[PBEsol] titanium chromium nitride TiCrN₂ (No. 123), under biaxial strain of -1.2% in the (110) plane: V/N = 9 Å³ per atom
[PBE] cesium copper indium iodide Cs₂CuInI₆ (No. 225): crystal density = 4.893 g/cm³, average nearest-neighbor distance ⟨dNN⟩ = 3.142 Å, unit cell dimension a = 11.78 Å, average In-site bond length (6 nearest neighbors) = 3.027 Å
[PBEsol] B2 IrAl (No. 221): incompressibility = 247 GPa
[PW91] WMo (Cmmm): density of states within about 0.2 eV of the Fermi energy = 0.546 states/eV per atom, ⟨vF⟩ = 7.563 10⁵ m/s
[PBE] BaZn₂CTe (No. 156): E_f = 0.0 eV atom⁻¹
[EAM (force field)] intermetallic FeCo₃ (No. 25), under biaxial strain of -1% in the (010) plane: V/N = 11 Å³ per atom
[PBE] GeHf2N4 (P21/m): V/N = 15 Å³ per atom
[optB88-vdW] W₃VGeSi₇ (No. 8) (remark: doubtful: it includes the strain energy of another functional's geometry): E_f = -0.1 eV atom⁻¹
[PET-OMAD-S (machine-learned potential)] AlB5P6 (P-62m) (remark: doubtful: it includes the strain energy of another functional's geometry): E_f = 0.1 eV atom⁻¹
[HSE06] Mo₄S₆SeTe (No. 156): computed lowest direct band-gap energy E_dir = 1.342 eV
[GW (G0W0 from PBE)] rock-salt PbSe (Fm-3m), at 2 GPa: computed bandgap energy = 0.6 eV [measured: PbSe (Fm-3m) at ambient pressure: band gap 0.27 eV (powder, diffuse reflectance)]
[PET-OMat-S (machine-learned potential)] ZrTiSiGe (No. 25): lowest Γ-point phonon frequency excluding acoustic modes (imaginary reported as negative) = -54.28 1/cm
[PBEsol] hexagonal nickel(II) sulfide, uniaxial strain ε = +1% along [11̄00] (remark: doubtful): ⟨vF⟩ = 3.524 10⁵ m/s
[PBE] ZrSe₂ (zirconium diselenide), sheet: E_vac − E_CBM = 5.1 eV
[PBE] lead titanium tin oxide Pb₂TiSnO₆ (No. 25), uniaxial strain ε = +0.5% along [100]: maximum first-shell Pb–neighbour separation r_max = 2.899 Å, average transverse strain = -0.312 %
[PBE] LaAu₃SiAl (No. 10), uniaxial strain ε = -4.5% along [100]: unit cell dimension a = 5.160 Å, b = 4.524 Å, cell parameter along the c axis = 5.662 Å, crystal density = 10.99 g/cm³, average nearest-neighbor distance ⟨dNN⟩ = 2.753 Å, minimum distance from La to its nearest neighbors = 3.155 Å
[rev-vdW-DF2] WMoSeTe₃ (No. 156), under biaxial strain of +1.2% in the (0001) plane: unit cell dimension a = 3.529 Å, cell parameter along the c axis = 13.75 Å, crystal density = 8.304 g/cm³, average nearest-neighbor distance ⟨dNN⟩ = 2.687 Å, minimum distance from Mo to its nearest neighbors = 2.580 Å, maximum first-shell Mo–neighbour separation r_max = 2.745 Å
[HSE06@PBE] Ge3SiO8 (Cmmm): computed bandgap energy = 4.3 eV
[SevenNet-l3i5 (machine-learned potential)] strontium hafnium molybdenum nitride Sr₂HfMoN₄ (No. 12) (remark: without LO-TO splitting): highest phonon wavenumber at q = 0 (without LO–TO splitting) = 510 1/cm
[PBE] lithium cobalt titanium oxide Li₂CoTiO₄ (No. 12): unit cell dimension a = 9.898 Å, b = 2.942 Å, cell parameter along the c axis = 5.118 Å, crystal density = 4.179 g/cm³, average nearest-neighbor distance ⟨dNN⟩ = 2.027 Å
[PBEsol] intermetallic TaCo₃ (No. 166): density of states within about 0.4 eV of the Fermi energy = 1.083 states/eV per atom
[PBE] NbMo2CrN4 (P2/m), +1.5% biaxial strain in the (100) plane: density of states within about 0.2 eV of the Fermi energy = 0.466 states/eV per atom, spin polarization near the Fermi level = 0.78 %, largest atomic spin magnetic moment = 1.424 μ_B, E_strain = 6.257 meV per atom, mean in-plane normal stress in the tension-positive convention = 7.846 GPa
[PBEsol] Li3N (P6/mmm), +1% uniaxial strain along [0001] (remark: without LO-TO splitting): highest phonon wavenumber at q = 0 (without LO–TO splitting) = 654 1/cm
[PET-OMat-S (machine-learned potential)] Ti₂SiGe (No. 10), -3.6% [100] uniaxial strain, lateral dimensions fixed: lowest Γ-point phonon frequency excluding acoustic modes (imaginary reported as negative) = 102.0 1/cm